DFT results

We ran r²SCAN on Cu2MgO3 (Pmmn, no. 59) and found that its volume is 10.0 Å³/atom. When Cu2MgO3 (Pmmn) is measured, the volume is 9.94 Å³/atom (diffraction).
When BaSnO2 (P21/c, no. 14) is calculated with r²SCAN, the volume is 19.8 Å³/atom.
We ran r²SCAN+rVV10 on NaGe3SbTe5 (Cm, no. 8) and found that its volume is 28.6 Å³/atom.
When Ca3Mg4Ga4 (Immm, no. 71) is calculated with r²SCAN, the volume is 23.5 Å³/atom.
When σ-nickel pyrophosphate is calculated with r²SCAN+U, the volume is 10.4 Å³/atom. Measurements on Ni2P2O7 (P21/c) find a volume of 10.71 Å³/atom (diffraction).
When V3W5 (P4/mmm) is calculated with r²SCAN, the volume is 14.8 Å³/atom.
When ZrZn2Sn (P4/mmm, no. 123) is calculated with r²SCAN, the volume is 18.1 Å³/atom.
We ran r²SCANh on Ag2ZnSiS4 (Pc) and found that its volume is 20.9 Å³/atom.